We ran GFN1-xTB (tight binding) on ordered Ga0.8In0.2As (R3m) (remark: without LO-TO splitting) and found that its highest zone-center phonon is 256 cm-1.

We ran PET-OMAD-S (machine-learned potential) on In3GaN3As (P3m1) (+1.5% shear, axes [0001] and [11-20]) (remark: without LO-TO splitting) and found that its highest zone-center phonon is 552 cm-1.

When stannite CuZn2GaS4 is calculated with PBEsol (remark: without LO-TO splitting), the highest zone-center phonon is 352 cm-1.

When CSi7 (Amm2) is calculated with PET-OMat-S (machine-learned potential) (remark: without LO-TO splitting), the highest zone-center phonon is 629 cm-1.

When ordered Hf0.5Zr0.5N (P4/mmm) (+1.6% biaxial strain in (001), no Poisson relaxation) is calculated with PET-MAD-S 1.6 (machine-learned potential) (remark: without LO-TO splitting), the highest zone-center phonon is 487 cm-1.

We ran PBEsol on rutile HfO2 (remark: without LO-TO splitting) and found that its highest zone-center phonon is 797 cm-1. Measurements on HfO2 (P21/c) find a highest zone-centre phonon of 773 cm⁻¹ (Raman scattering).

When Li2CaMgAsPO8 (P3) is calculated with MACE-MPA-0 (machine-learned potential) (remark: without LO-TO splitting), the highest zone-center phonon is 1055 cm-1.

We ran PBEsol on anatase-type ZrO2 (I41/amd) (remark: without LO-TO splitting) and found that its highest zone-center phonon is 614 cm-1. In experiments on ZrO2 (monoclinic, P21/c), the highest zone-centre phonon is 757 cm⁻¹ (highest Raman-active mode, Raman spectroscopy).

We ran MACE-MPA-0 (machine-learned potential) on ScInO3 (R32) (remark: without LO-TO splitting) and found that its highest zone-center phonon is 590 cm-1.

We ran rVV10 on ordered Ga0.5Al0.5BP2 (Pmm2) (remark: without LO-TO splitting) and found that its highest zone-center phonon is 862 cm-1.

When GeSiO4 (Cmmm) (+2% biaxial strain in the (100) plane, other dimensions held) is calculated with PBEsol (remark: without LO-TO splitting), the highest zone-center phonon is 827 cm-1.

We ran PBE+D3 on K4HF3 (P4/mmm) (remark: doubtful; without LO-TO splitting) and found that its highest zone-center phonon is 701 cm-1.

We ran PET-OMat-S (machine-learned potential) on YbS (Fm-3m) (constrained to the YbSe lattice) (remark: without LO-TO splitting) and found that its highest zone-center phonon is 199 cm-1. Measurements on unstrained YbS (Fm-3m) find a zone-centre TO phonon of 195 cm⁻¹ (300 K).

We ran MACE-MPA-0 (machine-learned potential) on Sr2HfPbO6 (I4/m) (remark: without LO-TO splitting) and found that its highest zone-center phonon is 724 cm-1.

When rock-salt VO (Fm-3m) is calculated with RPBE (remark: without LO-TO splitting), the highest zone-center phonon is 190 cm-1.

When K2MgFeF6 (C2/m) is calculated with PET-OMat-S+D3(BJ) (machine-learned potential) (remark: without LO-TO splitting), the highest zone-center phonon is 454 cm-1.

We ran PBE on K2NiF6 (Fm-3m) (remark: without LO-TO splitting) and found that its highest zone-center phonon is 608 cm-1. In experiments on it, the highest zone-centre phonon is 658 cm⁻¹ (nu3 Ni-F stretch).

We ran rigid-ion Morse (force field) on SnGeSi2O8 (Immm) (remark: without LO-TO splitting) and found that its highest zone-center phonon is 1022 cm-1.

We ran r2SCAN on Al2Rh (P4/mmm) (+6.75% shear, axes [100] and [001]) (remark: without LO-TO splitting) and found that its highest zone-center phonon is 382 cm-1.

We ran PBE on Ga2AlPAs2 (P3m1) (remark: without LO-TO splitting) and found that its highest zone-center phonon is 414 cm-1.

We ran PET-MAD-S 1.6 (machine-learned potential) on MoSiC2 (P3m1) (+1% biaxial strain parallel to (10-10)) (remark: without LO-TO splitting) and found that its highest zone-center phonon is 761 cm-1.

When MnCr2Co (P3m1) is calculated with PET-OMat-S (machine-learned potential) (remark: without LO-TO splitting), the highest zone-center phonon is 300 cm-1.

When WTiO4 (Cmmm) is calculated with PBE (remark: without LO-TO splitting), the highest zone-center phonon is 662 cm-1.

When NaMn2InSe4 (I-42m) is calculated with SevenNet-l3i5 (machine-learned potential) (remark: without LO-TO splitting), the highest zone-center phonon is 191 cm-1.

We ran MACE-MPA-0 (machine-learned potential) on TaW2 (Fmmm) (-1.2% biaxial strain parallel to (001)) (remark: without LO-TO splitting) and found that its highest zone-center phonon is 186 cm-1.

When zincblende SiC (+1% biaxial strain in (111), no Poisson relaxation) is calculated with GFN1-xTB (tight binding) (remark: without LO-TO splitting), the highest zone-center phonon is 674 cm-1. When unstrained SiC (3C (zinc blende), F-43m) is measured, the highest zone-centre phonon is 797.5 cm⁻¹ (292 K, FTIR reflectance).

When ordered InP0.25As0.75 (P-43m) (uniaxial [111] strain of +1.6%, laterally clamped) is calculated with PBEsol (remark: without LO-TO splitting), the highest zone-center phonon is 287 cm-1.

We ran SevenNet-l3i5 (machine-learned potential) on ZrSiO4 (F-43m) (remark: without LO-TO splitting) and found that its highest zone-center phonon is 1033 cm-1. Experiment gives ZrSiO4 (zircon, tetragonal, I41/amd) a highest zone-centre phonon of 1008 cm⁻¹ (Raman spectroscopy).

When MnP-type NiSi (Pnma) (+1.2% uniaxial strain along [001]) is calculated with r2SCAN (remark: without LO-TO splitting), the highest zone-center phonon is 415 cm-1. As measured, NiSi (Pnma) has a highest zone-centre phonon of 398 cm⁻¹ (film, Raman scattering at room temperature).

When wurtzite MgO is calculated with PBE+D3(BJ) (remark: without LO-TO splitting), the highest zone-center phonon is 528 cm-1. In the lab, MgO (rocksalt, Fm-3m) shows a highest zone-centre phonon of 396 cm⁻¹ (single crystal, 300 K, infrared spectroscopic ellipsometry).

We ran MACE-MPA-0 (machine-learned potential) on YScGaN3 (P3m1) (remark: without LO-TO splitting) and found that its highest zone-center phonon is 588 cm-1.

When SnBi5 (P-62m) is calculated with MACE-MPA-0 (machine-learned potential) (remark: without LO-TO splitting), the highest zone-center phonon is 62 cm-1.